DFT results

formula, space group, theory, result, observed
TlBiTe2, R-3m, PBE, cell volume per atom 36.3 Å³/atom, -
copper(I) tetrathiophosphate (Cu₃PS₄), "P4̄3m, No. 215", HSEsol, cell volume per atom 16.9 Å³/atom, Cu3PS4 (Pmn21): volume = 17.52 Å³/atom (diffraction)
Ta2Re3Si4, P21/c, r2SCAN, mass density 13.17 g/cm³; decomposition energy ΔE_d (compound minus competing phases) 221 meV per atom; cohesion energy 6.64 eV atom⁻¹; N(E_F) 0.42 per eV per atom, -
Li3Fe(PO4)2, C2/m, r²SCAN+U+V (U and V by linear response), r2SCAN+U+V band gap 3.56 eV, -
Cs2Rb2ZnP2, R-3m, HSEsol, E_f -0.41 eV atom⁻¹, -
BaHfN2, P4/nmm, r²SCANh, cell volume per atom 17.9 Å³/atom, -
ScSCl, "Pmmn, No. 59", PBE, theoretical minimum direct energy gap 2.13 eV, -
AcBi₃Fe₄O₁₂, "Pm, No. 6", r²SCAN+U, cell volume per atom 12.2 Å³/atom, -
chromic arsenate (CrAsO₄), "Cmmm, No. 65", r²SCAN+U, ferromagnetic stabilization energy at fixed geometry -46.4 meV per magnetic atom; change in ferromagnetic stabilization energy per 1% increase in volume 1.47 meV per magnetic atom; relative volume difference between parallel and antiparallel spin alignments (parallel minus antiparallel) 0.17 %; local moment size ratio m_FM/m_AFM 1.01; percentage loss of antiferromagnetic stabilisation energy (vs FM) under 1% tensile volumetric strain 3.2 %; energy difference E_FM − E_AFM at the same geometry 46 meV per magnetic atom, -
La₃MgAlS₇, "P6₃, No. 173", HSE06, E_f -2.08 eV atom⁻¹, -
SrAg₄In, "P6̄m2, No. 187", r2SCAN, mass density 7.79 g/cm³; decomposition energy ΔE_d (compound minus competing phases) 19 meV per atom; cohesion energy 2.84 eV atom⁻¹; N(E_F) 0.33 per eV per atom, -
Zr₃CP, "Cmcm, No. 63", r2SCAN, theoretical bandgap 0.00 eV, -
Ca₅N₆, "C2/m, No. 12", r2SCAN, cell volume per atom 14.9 Å³/atom, -
Sr2PdCu3, P6/mmm, r2SCAN, E_f -0.20 eV atom⁻¹, -
Fe₅Co₃, "Im3̄m, No. 229", r2SCAN, total magnetic moment per atom 2.38 μ_B/atom, -
Rb2Co3Pd14, R-3m, r2SCAN, E_f 0.07 eV atom⁻¹, -